Calculated properties

Task: estimate the MACE-MPA-0 (machine-learned potential) result for Mg6MnAs2 (P-62m) (P-62m configuration, 50% heteroatomic pairs).
Answer: average volume per atom 20.1 Å³/atom

Q: What does DFT (r2SCAN) give for Zr3IrCoNiAl3 (P-6) (+2.4% biaxial strain in the (0001) plane)?
A: The average volume per atom is 16.4 Å³/atom.

Q: What does SCAN+rVV10 give for Pd3In (Pm-3m) (+2.4% biaxial strain in the (110) plane)?
A: The average volume per atom is 16.1 Å³/atom.

Task: estimate the DFT (r2SCAN) result for NaLiZnS2 (P3m1).
Answer: average volume per atom 18.2 Å³/atom

Task: estimate the DFT (LDA) result for Ti7W6O30 (P3).
Answer: average volume per atom 12.1 Å³/atom

Task: estimate the DFT-PBEsol result for In3BN2P2 (P3m1).
Answer: average volume per atom 16.7 Å³/atom

Task: estimate the MACE-MPA-0+D3(BJ) (machine-learned potential) result for chalcopyrite ZnGeAs2 (under an applied pressure of 2 GPa).
Answer: average volume per atom 22.0 Å³/atom
In experiments on ZnGeAs2 (I-42d) at ambient pressure, the volume is 22.40 Å³/atom (diffraction).

Q: What does HSE12 give for NiCu6 (C2/m) (ε_[010] = +1.5%, uniaxial)?
A: The average volume per atom is 11.8 Å³/atom.

Task: estimate the DFT (r2SCAN) result for AgSnBi (P-43m).
Answer: average volume per atom 27.4 Å³/atom

Q: What does DFT-PBEsol give for ScMn6Al2Ge4 (P-6m2) (alternating spin-up and spin-down (0001) planes)?
A: The average volume per atom is 13.4 Å³/atom.

Task: estimate the SevenNet-l3i5+D3(BJ) (machine-learned potential) result for CO2 (P42/mnm) (at 1 GPa).
Answer: average volume per atom 13.1 Å³/atom
In the lab, CO2 (Pa-3) at ambient pressure shows a volume of 14.82 Å³/atom (150 K, diffraction).

Task: estimate the TM result for TaNiGa2 (P4/mmm).
Answer: average volume per atom 14.1 Å³/atom

Q: What does DFT-PBEsol give for TiO2(B) (C2/m) (ε_[100] = -1%, uniaxial)?
A: The average volume per atom is 11.8 Å³/atom.
Measurements on unstrained TiO2 (P42/mnm) find a volume of 10.41 Å³/atom (diffraction).

Q: What does DFT (r2SCAN) give for CsY2TlTe4 (P-6m2) (biaxial ε_∥ = +2.4%, (0001) plane)?
A: The average volume per atom is 38.5 Å³/atom.

Q: What does DFT (LDA) give for Se (P21) (remark: doubtful)?
A: The average volume per atom is 24.2 Å³/atom.
In experiments on Se (P21/c), the volume is 30.13 Å³/atom (diffraction).

Task: estimate the rigid-ion Morse (force field) result for Sr2ZrSnO6 (C2/m).
Answer: average volume per atom 13.7 Å³/atom

Q: What does hybrid DFT (HSE06) give for 14H-SiC?
A: The average volume per atom is 10.3 Å³/atom.
When it is measured, the volume is 10.35 Å³/atom (diffraction).

Q: What does DFT-PBEsol give for InGaSb2 (P4/mmm) (ε_[110] = +1%, uniaxial)?
A: The average volume per atom is 25.6 Å³/atom.

Q: What does DFT (r2SCAN) give for W2MoCo3 (Pmm2) (under an applied pressure of 3 GPa)?
A: The average volume per atom is 12.8 Å³/atom.

Q: What does r2SCAN+D3(BJ) give for Ca2In (Cmcm) (under an applied pressure of 4.5 GPa) (remark: doubtful: the cell's symmetry or starting geometry may have kept it from a lower structure)?
A: The average volume per atom is 28.1 Å³/atom.
As measured, Ca2In (Pnma) at ambient pressure has a volume of 32.53 Å³/atom (diffraction).

Task: estimate the DFT (LDA) result for 1T-PtSe2 (P-3m1).
Answer: average volume per atom 20.1 Å³/atom
When PtSe2 (P-3m1) is measured, the volume is 20.18 Å³/atom (diffraction).

Task: estimate the PET-OMAD-S (machine-learned potential) result for La4ZnAg2Ga (R3m) (R3m configuration, 75% heteroatomic pairs).
Answer: average volume per atom 26.0 Å³/atom

Q: What does DFT (LDA) give for Mg2SnSe4 (Fd-3m)?
A: The average volume per atom is 23.9 Å³/atom.

Task: estimate the DFT-PBEsol result for A15 V3Sn (ε_[111] = -1.2%, uniaxial).
Answer: average volume per atom 14.7 Å³/atom
In experiments on unstrained V3Sn (Pm-3n), the volume is 14.99 Å³/atom (diffraction).

Q: What does PET-OMat-S (machine-learned potential) give for Fe5Si (P4/mmm)?
A: The average volume per atom is 11.2 Å³/atom.

Q: What does DFT-PBEsol give for Hg5STe4 (Imm2) (biaxial ε_∥ = +1%, (010) plane)?
A: The average volume per atom is 33.0 Å³/atom.

Task: estimate the r2SCAN+rVV10 result for CoPS3 (C2/m).
Answer: average volume per atom 17.4 Å³/atom

Q: What does r2SCAN+SOC give for AgIn6Sn (P4/mmm)?
A: The average volume per atom is 24.9 Å³/atom.

Q: What does MACE-MPA-0 (machine-learned potential) give for LaZr2Pb (Cmcm)?
A: The average volume per atom is 28.4 Å³/atom.

Task: estimate the DFT (r2SCAN) result for Sr2ZnPAs (Cmc21) (at 4 GPa).
Answer: average volume per atom 24.5 Å³/atom

Task: estimate the DFT-PBEsol result for TiNiAl4 (I212121).
Answer: average volume per atom 14.6 Å³/atom

Task: estimate the rev-vdW-DF2 result for ZrSe3 (P21/m) (biaxial ε_∥ = +1%, (001) plane).
Answer: average volume per atom 24.2 Å³/atom
In experiments on unstrained ZrSe3 (P21/m), the volume is 23.89 Å³/atom (diffraction).